HSE06 run on SrCaNb2B8 [Immm] finished: atomic volume = 10.7 Å³/atom
MACE-MPA-0 (machine-learned potential) run on Ta2Cu3IrAl2 [P4mm] finished: atomic volume = 14.2 Å³/atom
MS1 run on tungsten dinitride (WN2) [Fd-3m] finished: atomic volume = 25.9 Å³/atom [observed: WN2 (R-3m): volume = 13.18 Å³/atom (diffraction)]
r2SCAN+SOC run on CaAu2Ga3 [P6/mmm] finished: atomic volume = 19.0 Å³/atom
HSE06 run on Sc4SbTe4 [C2/m], uniaxially strained by -1% along [001] finished: atomic volume = 27.5 Å³/atom
SG4 run on Mg2CdSnS4 [R3m] finished: atomic volume = 19.5 Å³/atom
MS2 run on aluminum (Al) [P6/mmm] finished: atomic volume = 17.0 Å³/atom [observed: Al (Fm-3m): volume = 16.41 Å³/atom (diffraction)]
PET-MAD-S 1.6 (machine-learned potential) run on Ga4AlP3NSb [Cm] finished: atomic volume = 19.5 Å³/atom
MS-B86bl run on HfTaVC2 [C2] finished: atomic volume = 13.0 Å³/atom
HSE06 run on Nb4ZnC2S [P-6m2] finished: atomic volume = 14.0 Å³/atom
SG4 run on B1 zirconium carbide, uniaxially strained by -1% along [111] finished: atomic volume = 12.6 Å³/atom [observed: unstrained ZrC (Fm-3m): volume = 12.98 Å³/atom (298 K, diffraction)]
PET-OMat-S (machine-learned potential) run on Zn6S2SeTe3 [P3m1] finished: atomic volume = 25.4 Å³/atom